Simulation summary

When TiSiO4 (P2) is calculated with SevenNet-l3i5 (machine-learned potential) (remark: without LO-TO splitting), the maximum zone-center phonon frequency (no LO-TO splitting) is 1104 cm-1.
When SnSi4Ge5 (Imm2) is calculated with SevenNet-0 (machine-learned potential) (remark: without LO-TO splitting), the maximum zone-center phonon frequency (no LO-TO splitting) is 382 cm-1.
We ran r2SCAN meta-GGA on Mg2Cd2CaZnO6 (Cm) (remark: without LO-TO splitting) and found that its maximum zone-center phonon frequency (no LO-TO splitting) is 593 cm-1.
When an atomically thin sheet of boron nitride (BN) is calculated with DFT (PBE) (remark: without LO-TO splitting), the maximum zone-center phonon frequency (no LO-TO splitting) is 1346 cm-1.
We ran PET-MAD-S 1.6 (machine-learned potential) on MoSiC2 (P3m1) (+2% biaxial strain in the (10-10) plane) (remark: without LO-TO splitting) and found that its maximum zone-center phonon frequency (no LO-TO splitting) is 762 cm-1.
When SrHgPI (Pmm2) is calculated with MACE-MPA-0 (machine-learned potential) (remark: without LO-TO splitting), the maximum zone-center phonon frequency (no LO-TO splitting) is 305 cm-1.
When HfSiC2 (P63mc) is calculated with DFT (PBEsol) (remark: without LO-TO splitting), the maximum zone-center phonon frequency (no LO-TO splitting) is 815 cm-1.
We ran PET-OMat-S (machine-learned potential) on HfZr3Cu2 intermetallic (P2/m) (remark: without LO-TO splitting) and found that its maximum zone-center phonon frequency (no LO-TO splitting) is 203 cm-1.
We ran Stillinger-Weber (force field) on Zn5S4Te (R3m) (remark: without LO-TO splitting) and found that its maximum zone-center phonon frequency (no LO-TO splitting) is 453 cm-1.
When ruthenium silicide (RuSi2) (Fm-3m) (at the lattice parameters of CoSi2) is calculated with PET-OMat-S (machine-learned potential) (remark: without LO-TO splitting), the maximum zone-center phonon frequency (no LO-TO splitting) is 396 cm-1.
We ran DFT (PBEsol) on Li2MnCoP2 (P-4m2) (-0.5% biaxial strain in the (001) plane) (remark: without LO-TO splitting) and found that its maximum zone-center phonon frequency (no LO-TO splitting) is 429 cm-1.
We ran PET-OMAD-S (machine-learned potential) on InGaAl2P4 (R3m) (-3% biaxial strain in the (0001) plane, other dimensions held) (remark: without LO-TO splitting) and found that its maximum zone-center phonon frequency (no LO-TO splitting) is 478 cm-1.
When hcp palladium (P63/mmc) is calculated with DFT (PBE) (remark: without LO-TO splitting), the maximum zone-center phonon frequency (no LO-TO splitting) is 206 cm-1.
When In2PAs (P-4m2) (under 1 GPa) is calculated with SevenNet-l3i5 (machine-learned potential) (remark: without LO-TO splitting), the maximum zone-center phonon frequency (no LO-TO splitting) is 315 cm-1.
We ran DFT (PBEsol) on cubic perovskite silver tantalate (at the lattice parameters of KTaO3) (remark: without LO-TO splitting) and found that its maximum zone-center phonon frequency (no LO-TO splitting) is 520 cm-1.
When molybdenum tungsten oxide (MoWO6) (P4/mmm) (+1% equibiaxial strain in (001)) is calculated with DFT (PBEsol) (remark: without LO-TO splitting), the maximum zone-center phonon frequency (no LO-TO splitting) is 942 cm-1.
We ran DFT (PBEsol) on SnSi2Ge3 (I-4m2) (remark: without LO-TO splitting) and found that its maximum zone-center phonon frequency (no LO-TO splitting) is 383 cm-1.
When Ca4CI4 (I4/mmm) is calculated with PET-MAD-S 1.6+D3(BJ) (machine-learned potential) (remark: without LO-TO splitting), the maximum zone-center phonon frequency (no LO-TO splitting) is 360 cm-1.
We ran DFT-LDA on TaAsCl (P-6m2) (remark: without LO-TO splitting) and found that its maximum zone-center phonon frequency (no LO-TO splitting) is 304 cm-1.
We ran DFT (PBE) on lithium sulphide (Li2S) (Fm-3m) (at the lattice parameters of Li2Se) (remark: without LO-TO splitting) and found that its maximum zone-center phonon frequency (no LO-TO splitting) is 301 cm-1. Experiment gives unstrained Li2S (Fm-3m) a highest zone-centre phonon of 373 cm⁻¹ (powder, Raman spectroscopy).
When fluorite zirconium dioxide (under 6 GPa) is calculated with r2SCAN meta-GGA (remark: without LO-TO splitting), the maximum zone-center phonon frequency (no LO-TO splitting) is 593 cm-1. In the lab, ZrO2 (monoclinic, P21/c) at ambient pressure shows a highest zone-centre phonon of 757 cm⁻¹ (highest Raman-active mode, Raman spectroscopy).
We ran DFT (PBE) on NiSnC (F-43m) (remark: without LO-TO splitting) and found that its maximum zone-center phonon frequency (no LO-TO splitting) is 237 cm-1.
We ran MACE-MPA-0 (machine-learned potential) on copper mercury carbide (Cu3HgC) (Pm-3m) (+2.4% biaxial strain parallel to (001), zero out-of-plane strain) (remark: without LO-TO splitting) and found that its maximum zone-center phonon frequency (no LO-TO splitting) is 426 cm-1.
When Ba2SiGeF12 (C2/m) is calculated with PET-MAD-S 1.6 (machine-learned potential) (remark: without LO-TO splitting), the maximum zone-center phonon frequency (no LO-TO splitting) is 767 cm-1.
When NaSbSeTe (R3m) is calculated with PET-MAD-S 1.6 (machine-learned potential) (remark: without LO-TO splitting), the maximum zone-center phonon frequency (no LO-TO splitting) is 174 cm-1.
We ran PET-OMAD-S+D3(BJ) (machine-learned potential) on paraguanajuatite (bismuth(III) selenide) (+1.6% equibiaxial strain in (0001)) (remark: without LO-TO splitting) and found that its maximum zone-center phonon frequency (no LO-TO splitting) is 179 cm-1. Measurements on unstrained Bi2Se3 (R-3m) find a highest zone-centre phonon of 172.5 cm⁻¹ (Raman).
We ran DFT-LDA on a sheet of WMoS4 (+2.25% biaxial strain in its plane) (remark: without LO-TO splitting) and found that its maximum zone-center phonon frequency (no LO-TO splitting) is 454 cm-1.
We ran PET-MAD-S 1.6 (machine-learned potential) on hexagonal molybdenum phosphide (-2.4% biaxial strain parallel to (0001), zero out-of-plane strain) (remark: without LO-TO splitting) and found that its maximum zone-center phonon frequency (no LO-TO splitting) is 386 cm-1. In the lab, unstrained MoP (P-6m2) shows a highest zone-centre phonon of 409 cm⁻¹ (single crystal, Raman at room temperature).
We ran MACE-MPA-0 (machine-learned potential) on HgSn2 (Fm-3m) (remark: without LO-TO splitting) and found that its maximum zone-center phonon frequency (no LO-TO splitting) is 83 cm-1.
We ran rigid-ion Morse (force field) on barium aluminum zirconium oxide (BaAl2ZrO6) (I-42m) (remark: without LO-TO splitting) and found that its maximum zone-center phonon frequency (no LO-TO splitting) is 828 cm-1.
When L10 NiCu is calculated with PET-OMAD-S (machine-learned potential) (remark: without LO-TO splitting), the maximum zone-center phonon frequency (no LO-TO splitting) is 287 cm-1.
We ran SevenNet-l3i5 (machine-learned potential) on CdMnSeTe (Cm) (remark: without LO-TO splitting) and found that its maximum zone-center phonon frequency (no LO-TO splitting) is 190 cm-1.